Calculated properties

We ran hybrid DFT (HSE06) on Rb2PtS2 (Immm, No. 71) and found that its theoretical least direct gap is 3.05 eV, its theoretical band gap with spin-orbit coupling is 2.43 eV and its theoretical least direct gap with spin-orbit coupling is 3.03 eV.

When MgTi3Rh4 (R-3m, No. 166) is calculated with DFT (r2SCAN), the absorption of a small sphere in water (400 to 700 nm) is 9.3 μm²/μm³ and the absorption of a small sphere in water (700 to 1350 nm) is 6.1 μm²/μm³.

When YRuRhB2 (I-4m2, No. 119) is calculated with DFT (r2SCAN), the mean Bader charge (Y) is 1.83 e, the mean Bader charge (Ru) is -0.52 e, the mean Bader charge (Rh) is -0.66 e and the mean Bader charge (B) is -0.32 e.

When Rb5InBr6 (C2/m, No. 12) is calculated with r2SCAN with spin–orbit coupling, the valence spin splitting is 0.00 meV, the valence spin splitting coefficient α is 0.00 eV Å, the conduction spin splitting is 0.00 meV and the conduction spin splitting coefficient α is 0.00 eV Å.

When LaRhTe (F-43m, No. 216) is calculated with r2SCAN+rVV10, the electrons per atom (filled shells, Te 5s) is 1.6, the band centre from the valence band top (filled shells, Te 5s) is -11.74 eV, the electrons per atom (filled shells, Te 5p) is 4.3 and the band centre from the valence band top (filled shells, Te 5p) is -3.67 eV.

When GdLuS3 (Cmcm, No. 63) is calculated with DFT (r2SCAN), the formation energy is -2.3 eV per atom.

When Bi3Te (Pmm2, No. 25) is calculated with r2SCAN+rVV10, the electrons per atom (filled shells, Bi 6s) is 1.9, the band centre from the Fermi level (filled shells, Bi 6s) is -11.05 eV, the electrons per atom (filled shells, Bi 6p) is 3.0, the band centre from the Fermi level (filled shells, Bi 6p) is -2.94 eV, the electrons per atom (filled shells, Te 5s) is 1.9 and the band centre from the Fermi level (filled shells, Te 5s) is -11.64 eV.

We ran r2SCAN+rVV10 on Cs3TaS4 (Pnma, No. 62) and found that its gap slope with pressure is -9.0 meV/GPa, its theoretical gap slope with log volume is 0.17 eV, its theoretical least direct gap slope with log volume is 0.11 eV and its hydrostatic bulk modulus is 18.7 GPa.

When Sc6NbO12 (R-3, No. 148) is calculated with DFT (r2SCAN), the plasma frequency is 0.91 eV, the rms Fermi velocity is 0.92 ×10⁵ m/s, the resistivity times mean free path is 60.0 ×10⁻¹⁶ Ω m², the lowest plasma frequency is 0.87 eV, the highest plasma frequency is 0.93 eV and the resistivity times mean free path along best axis is 56.4 ×10⁻¹⁶ Ω m².

When ZrTa8Nb2 (C2/m, No. 12) is calculated with DFT (r2SCAN), the volume is 18 Å³ per atom.

We ran DFT (r2SCAN) on Ni3Co3S8 (R-3m, No. 166) and found that its plasma frequency is 2.99 eV, its rms Fermi velocity is 3.25 ×10⁵ m/s, its resistivity times mean free path is 18.9 ×10⁻¹⁶ Ω m², its lowest plasma frequency is 2.97 eV, its highest plasma frequency is 3.03 eV and its resistivity times mean free path along best axis is 18.5 ×10⁻¹⁶ Ω m².

We ran r2SCAN+U on Cu(VO)2(PO4)2 (P21/c, No. 14) and found that its energy above hull is 0.0 meV/atom and its density is 3.76 g/cm³.

We ran DFT (r2SCAN) on Ba5Gd8Zn4O21 (I4/m) and found that its volume is 15 Å³ per atom. When it is measured, the volume is 14.70 Å³/atom (diffraction).

When Y2CuB4O10 (P21/c) is calculated with r2SCAN+U, the magnetisation is 0.075 T.

We ran DFT (r2SCAN) on Cs2ZnSiO4 (Cmc21) and found that its electron mass (along b) is 0.38 m_e, its electron mass (along a) is 0.42 m_e and its electron mass (along c) is 0.43 m_e.

We ran DFT (r2SCAN) on Na3B6O10Cl (P212121, No. 19) and found that its nearest neighbours (B–O) is 1.36 Å, its nearest neighbours (Na–O) is 2.36 Å and its nearest neighbours (Na–Cl) is 2.75 Å.

We ran hybrid DFT (HSE06) on YAu3 (Fm-3m, No. 225) and found that its theoretical band gap is 0.0 eV.

We ran DFT (r2SCAN) on Ca2Pd3PtGa4 (P-4m2, No. 115) and found that its formation energy is -0.8 eV per atom.

We ran r2SCAN with spin–orbit coupling on C10H11NO4S (P-1, No. 2) and found that its r2SCAN gap with the coupling is 2.08 eV.

When Sc4Zn3Ga (R-3m, No. 166) is calculated with DFT (r2SCAN), the formation energy is -0.5 eV per atom.

We ran r2SCAN+rVV10 on RbPa2SbS8 (Cm) and found that its field gradient Vzz (Rb) is 2.68 ×10²¹ V/m², its field gradient's asymmetry (Rb) is 0.93, its quadrupole coupling size (Rb) is 8.64 MHz, its highest NQR line (Rb) is 4.90 MHz, its field gradient Vzz (Pa) is -29.4 ×10²¹ V/m² and its field gradient's asymmetry (Pa) is 0.29.

When Tb8CoGa3 (P63mc, No. 186) is calculated with DFT (r2SCAN) (remark: 4f levels left out; 4f moments left out), the gap slope with pressure is -14.9 meV/GPa, the theoretical gap slope with log volume is 0.82 eV, the theoretical least direct gap slope with log volume is 0.83 eV, the log moment slope with log volume is 9.50 and the hydrostatic bulk modulus is 55.5 GPa.

When TiWCo4 (F-43m, No. 216) is calculated with DFT (r2SCAN), the bulk modulus is 224 GPa.

When CaAsO3 (Cmcm, No. 63) is calculated with DFT (r2SCAN), the reflectance (450 nm) is 38 %, the reflectance (550 nm) is 39 %, the reflectance (633 nm) is 39 % and the reflectance (650 nm) is 39 %.

When Cs2Tl2PtO6 (C2/m, No. 12) is calculated with r2SCAN shifted to the HSE06 gap, the refractive index at long wavelengths is 2.25, the electronic permittivity is 5.07, the refractive index at 589 nm is 2.41, the birefringence at long wavelengths is 0.345, the birefringence at 589 nm is 0.466 and the onset of direct absorption at 1 per μm is 2.93 eV.

We ran r2SCAN+U on MnNb3(PO4)6 (P1, No. 1) and found that its shear modulus is 18.6 GPa, its Young's modulus is 50.7 GPa, its Poisson ratio is 0.36, its density is 3.14 g/cm³, its hydrostatic bulk modulus is 59.5 GPa and its universal anisotropy index is 63.

We ran DFT (r2SCAN) on ScHf3Ru4 (Pmmm) and found that its elastic constant (C11) is 385 GPa, its elastic constant (C12) is 104 GPa, its elastic constant (C13) is 105 GPa, its elastic constant (C22) is 324 GPa, its elastic constant (C23) is 161 GPa and its elastic constant (C33) is 323 GPa.

We ran DFT (r2SCAN) on Ba4PtGa3 (Pmm2, No. 25) and found that its electrons per atom (filled shells, Ba 5p) is 6.0, its band centre from the Fermi level (filled shells, Ba 5p) is -14.20 eV, its electrons per atom (filled shells, Pt 5d) is 9.3, its band centre from the Fermi level (filled shells, Pt 5d) is -3.02 eV, its electrons per atom (filled shells, Ga 4s) is 1.4 and its band centre from the Fermi level (filled shells, Ga 4s) is -6.07 eV.

When Er2(CO3)3 (I213, No. 199) is calculated with DFT (r2SCAN) (remark: 4f levels left out), the energy above hull is 0.0 meV/atom and the density is 4.64 g/cm³.

We ran r2SCAN+rVV10 on C12H16N4Na (C2/c) and found that its bulk modulus is 11 GPa.

When Ba4LaRu3O12 (C2/m, No. 12) is calculated with DFT (r2SCAN), the hole mass (along b) is 4.3 m_e.

When K3Ac2NpS6 (C2/m, No. 12) is calculated with r2SCAN+rVV10, the nearest neighbours (Np–S) is 2.86 Å, the nearest neighbours (Ac–S) is 2.99 Å and the nearest neighbours (K–S) is 3.21 Å.